PBE+D3(BJ) predicts that rock-salt CsI (+1.5% equibiaxial strain in (001)) has an average volume per atom of 59 Å^3/atom. As measured, unstrained CsI (Pm-3m) has a volume of 47.62 Å³/atom (diffraction). DFT (LDA) predicts that tetragonal ordered W0.75Mo0.25O3 (P4mm) (remark: doubtful: it includes the strain energy of another functional's geometry) has an E_f of -2.5 eV atom⁻¹. PBE+D3(BJ) gives trigonal ordered ScTe0.5Se0.5 (P3m1) (+1.6% (0001) biaxial strain, out-of-plane dimension fixed) an average nearest-neighbor distance of 2.787 angstrom, a distance from selenium to the closest atom in its first coordination shell of 2.621 angstrom and a longest Se–neighbour distance in the first coordination sphere of 2.845 angstrom. PET-MAD-S 1.6 (machine-learned potential) predicts that orthorhombic HgSnSeTe (Ima2) (at 6 GPa) has an average volume per atom of 25 Å^3/atom. DFT (PBEsol) gives Sr3PCl3 (Pm-3m) (remark: without LO-TO splitting) a maximum zone-center phonon frequency (no LO-TO splitting) of 226 1/cm. PET-MAD-S 1.6 (machine-learned potential) predicts that MgO (Fm-3m) (-2.4% biaxial strain in the (001) plane) has a strain energy of 12.85 meV per atom and a mean in-plane normal stress in the tension-positive convention of -9.778 GPa. MACE-MPA-0 (machine-learned potential) gives monoclinic ordered Ge0.25Si0.75 (Cm) (ε_[100] = +1.5%, uniaxial) a strain energy of 1.782 meV per atom and a uniaxial stress (+ tensile, − compressive) of 1.811 GPa. DFT (r2SCAN) gives orthorhombic HgNi2P2O8 (Fddd) a magnetization M of 0.0 Bohr magnetons per atom. r2SCAN+D3(BJ) predicts that calomel (HgCl) (+2% equibiaxial strain in (100)) has an average volume per atom of 27 Å^3/atom. As measured, unstrained HgCl (I4/mmm) has a volume of 27.35 Å³/atom (diffraction). DFT (PBEsol) predicts that 6H-ZnS (-1.6% equibiaxial strain in (0001)) has a strain energy of 5.302 meV per atom and a mean in-plane normal stress in the tension-positive convention of -2.653 GPa. PET-OMat-S (machine-learned potential) gives monoclinic HfTa3C4 (hafnium tantalum carbide) (C2/m) (-2% equibiaxial strain in (100)) an average volume per atom of 11 Å^3/atom. DFT (r2SCAN) predicts that cubic ordered Ta0.875Nb0.125 (Im-3m) has a mean density of states in a window of roughly ±0.2 eV centred on E_F of 1.320 states/eV per atom. DFT (PBE) predicts that HfSiC2 (P3m1) (+1.5% biaxial strain in the (0001) plane) has a strain perpendicular to the (0001) plane of -0.772 %. DFT (r2SCAN) predicts that Mo3VTe8 (P-6m2) (+3% biaxial strain in the (0001) plane) has a largest atomic spin magnetic moment of 1.377 μB. DFT (PBEsol) gives trigonal In3PAs2 (P3m1) an E_f of -0.2 eV atom⁻¹. GFN1-xTB (tight binding) predicts that tetragonal ordered Zr0.2Ti0.8N (I4/m) (+2% equibiaxial strain in (001)) has a strain energy of 10.25 meV per atom and a mean in-plane normal stress in the tension-positive convention of 7.595 GPa. DFT (LDA) gives hexagonal intermetallic AgAl (P-6m2) (-0.8% equibiaxial strain in (0001)) an average volume per atom of 16 Å^3/atom. Measurements on unstrained AgAl (R-3m) find a volume of 17.18 Å³/atom (diffraction). DFT (PBE) gives trigonal GaBAs2 (P3m1) a lattice parameter along the a axis of 3.708 angstrom, a unit-cell edge length c of 12.47 angstrom, a crystallographic density D_x of 5.152 g cm⁻³ and an average nearest-neighbor distance of 2.220 angstrom. DFT (PBEsol) predicts that a two-dimensional crystal of MoSe2 (molybdenum selenide) (both in-plane lattice constants changed by -0.5%) has a lowest zone-center optical phonon frequency (negative if imaginary) of 168.1 1/cm. PET-MAD-S 1.6 (machine-learned potential) predicts that orthorhombic HfWCN (Pmn21) has a bulk modulus B of 289 GPa. DFT (PBEsol) predicts that trigonal Cd3Be3S5Se (P3m1) (+2% strain along the [0001] axis, no transverse cell relaxation) has a calculated E_g of 1.4 eV. PBE+D3(BJ) predicts that trigonal TaWSSe3 (P3m1) (-4.5% strain along the [11-20] axis, no transverse cell relaxation) has a mean density of states in a window of roughly ±0.2 eV centred on E_F of 0.501 states/eV per atom, a strain energy of 25.93 meV per atom and a uniaxial stress (+ tensile, − compressive) of -9.002 GPa. DFT (PBEsol) predicts that rhombohedral intermetallic CoPd (R-3m) has a mean density of states in a window of roughly ±0.2 eV centred on E_F of 1.167 states/eV per atom, an average v_F of 3.382 10⁵ m/s, a spin polarisation near the Fermi level of -75.19 % and a largest atomic spin magnetic moment of 2.020 μB. When CoPd (phase not stated) is measured, the ordered moment is 2 μB (for Co, neutron diffraction). DFT (LDA) gives Li2TaNbO6 (R-3) (remark: doubtful: it includes the strain energy of another functional's geometry) an E_f of -2.9 eV atom⁻¹.